## gallium scandium oxide (GaScO3) [Cm], in the GaAlO3 lattice
HSE06 results
theoretical minimum direct band gap: 5.485 eV

## titanium germanide (TiGe) [F-43m], at 4 GPa
PBE results
remark: doubtful: the gap is so narrow that the bands may be crossed or inverted
theoretical minimum direct band gap: 0.098 eV

## cadmium magnesium zinc telluride (Cd4Mg3ZnTe8) [I-4m2], at 1.5 GPa
HSE06@PBE results
theoretical minimum direct band gap: 2.151 eV

## FeSi-type ruthenium monosilicide, (001)-plane biaxial strain: +2.4%
LDA results
remark: doubtful: the gap is so narrow that the bands may be crossed or inverted
theoretical minimum direct band gap: 0.269 eV
experiment: unstrained RuSi (P213): band gap = 0.31 eV (activated resistivity)

## defect chalcopyrite mercury gallium selenide, (110)-plane biaxial strain: -2%
r2SCAN results
theoretical minimum direct band gap: 1.324 eV
experiment: unstrained HgGa2Se4 (thiogallate, I-4): smallest direct gap = 1.95 eV (300 K, optical)

## K2TaSbO6 [Fm-3m]
SCAN results
theoretical minimum direct band gap: 2.835 eV

## Pb5S4Se [C2/m], +3% biaxial strain in the (001) plane, other dimensions held
r2SCAN results
theoretical minimum direct band gap: 0.853 eV

## ilmenite sodium bismuthate(V) [R-3]
PBE+D3 results
theoretical minimum direct band gap: 1.214 eV

## CdZn2Te3 [I-4m2], +3% shear strain between [001] and [110]
HSEsol results
theoretical minimum direct band gap: 1.821 eV

## Al7Te10 [R32]
PBE results
theoretical minimum direct band gap: 1.397 eV

## SnGeSi2O8 [C2], (001) in-plane biaxial strain of +3%, no out-of-plane cell relaxation
HSE06@PBE results
theoretical minimum direct band gap: 5.139 eV

## pre-perovskite PTO
PBE results
theoretical minimum direct band gap: 2.339 eV

## La2BiF2Cl [P4mm]
PBEsol results
theoretical minimum direct band gap: 0.185 eV

## rock-salt NaF [Fm-3m], -1% biaxial strain in the (111) plane
r2SCAN results
theoretical minimum direct band gap: 7.018 eV
experiment: unstrained NaF (Fm-3m): band gap = 11.5 eV (approximate value)

## α-titanium nitride bromide [Pmmn], -3% uniaxial deformation along [001]
GLLB-SC results
theoretical minimum direct band gap: 1.600 eV

## barium titanium zirconium oxide (Ba2TiZrO6) [P4/mmm]
HSE06 results
theoretical minimum direct band gap: 3.828 eV

## K3Sb2Cl9 [P321], (0001)-plane biaxial strain: +1.5%
r2SCAN results
theoretical minimum direct band gap: 2.963 eV

## rubidium aluminate [Fd-3m], (001)-plane biaxial strain: +1.6%
RPBE results
theoretical minimum direct band gap: 3.342 eV

## cubic silver(I) oxide
GW (G0W0@PBE) results
theoretical minimum direct band gap: 1.016 eV
experiment: band gap = 1.2 eV

## lisitsynite (KBSi2O6), -1.5% uniaxial deformation along [001]
PBEsol results
theoretical minimum direct band gap: 5.481 eV

## diamond cubic silicon
PBEsol results
theoretical minimum direct band gap: 2.516 eV
experiment: smallest direct gap = 3.35 eV (diamond, 0 K, at zone centre)

## zinc(II) oxide [F-43m]
PBE results
theoretical minimum direct band gap: 0.706 eV
experiment: band gap = 3.27 eV (zinc blende)

## rock-salt YN [Fm-3m]
HSE06 results
theoretical minimum direct band gap: 1.606 eV
experiment: smallest direct gap = 1.45 eV (powder, optical absorption edge)

## LiF [Fm-3m], -1% uniaxial strain along [001]
GW (G0W0@PBE) results
theoretical minimum direct band gap: 13.32 eV
experiment: unstrained LiF (Fm-3m): band gap = 14.2 eV

## hafnium germanate [I41/a]
HSE06@PBE results
theoretical minimum direct band gap: 5.987 eV

## CuAu-ordered GaAlN2
HSE06 results
theoretical minimum direct band gap: 4.183 eV

## SnGeSe2, sheet, +3% biaxial strain in its plane
rev-vdW-DF2 results
theoretical minimum direct band gap: 1.293 eV

## γ-silicon nitride
revPBE results
theoretical minimum direct band gap: 3.339 eV
experiment: band gap = 5.05 eV (γ, spinel, direct)

## cinnabar mercuric telluride [P3121]
PBE+SOC results
theoretical minimum direct band gap: 0.299 eV
experiment: HgTe (F-43m): band gap = 0.0 eV (300 K)

## PbSnO2 [P4mm], +3.6% biaxial strain in the (001) plane, other dimensions held
LDA results
theoretical minimum direct band gap: 1.784 eV

## In2SeS [P-6m2], at 1 GPa
PBE0@PBE results
theoretical minimum direct band gap: 1.767 eV

## CuAu-ordered Ga2PAs [P-4m2], +0.5% biaxial strain in the (001) plane
HSE06@PBE results
theoretical minimum direct band gap: 1.518 eV
experiment: GaP0.5As0.5 (alloy, F-43m): smallest direct gap = 2.04 eV (polycrystal, 1e+17 carriers per cm³, 300 K, electroreflectance)